Compound  Space group  Case  Theory  Remark  Result  measured
AlNiLi2O4  C2/m, #12  -  DFT (PBEsol)  -  lattice parameter a 9.616 Å; unit cell dimension b 2.840 Å; c-axis lattice parameter 4.851 Å; mass per unit volume 4.167 g/cc; average nearest-neighbor distance ⟨dNN⟩ 1.937 Å; β angle of the conventional unit cell 100.3 °  -
ordered Hg0.2Zn0.8Te  I-4m2, #119  -  SevenNet-l3i5 (machine-learned potential)  without LO-TO splitting  highest Γ-point phonon frequency 178 cm^-1  -
SnHfGeSiO8  P2, #3  -  HSE06 hybrid DFT  -  calculated Eg (direct) 4.194 eV  -
NiPdGeSi  Pm, #6  -3% uniaxial strain along [100], other dimensions held  DFT (PBEsol)  -  mean density of states in a window of roughly ±0.4 eV centred on EF 0.279 states/eV per atom; energy relative to the unstrained structure 10.45 meV/atom; uniaxial stress (+ tensile, − compressive) -8.177 GPa  -
YKS2  R-3m, #166  +1.5% biaxial strain in the (0001) plane  PET-OMat-S (machine-learned potential)  -  V/N 27 Å³/atom  unstrained YKS2 (R-3m): volume 25.54 Å³/atom (293 K, diffraction)
Co2FeMn  P4mm, #99  +0.5% uniaxial strain along [100]  r2SCAN meta-GGA  -  net magnetic moment μ 2.3 μB/atom  -
RuCo  P4/nmm, #129  -  r2SCAN meta-GGA  -  net magnetic moment μ 1.0 μB/atom  -
fluorite ZrO2  -  -  vdW-DF-cx  without LO-TO splitting  highest Γ-point phonon frequency 568 cm^-1  ZrO2 (monoclinic, P21/c): highest zone-centre phonon 757 cm⁻¹ (highest Raman-active mode, Raman spectroscopy)
WTiZrN3  P3m1, #156  -  LAK  -  mean density of states in a window of roughly ±0.2 eV centred on EF 0.427 states/eV per atom  -
Fe2PtCo  Pmmm  -  EAM (force field)  -  bulk elastic modulus 170 GPa  -
InBPSb  Pmm2, #25  -  DFT (PBEsol)  -  lowest q = 0 optical phonon frequency ν_opt (minus sign if imaginary) 54.76 cm^-1  -
CoZnOSe  P3m1  -  PBE+U  -  net magnetic moment μ 0.7 μB/atom  -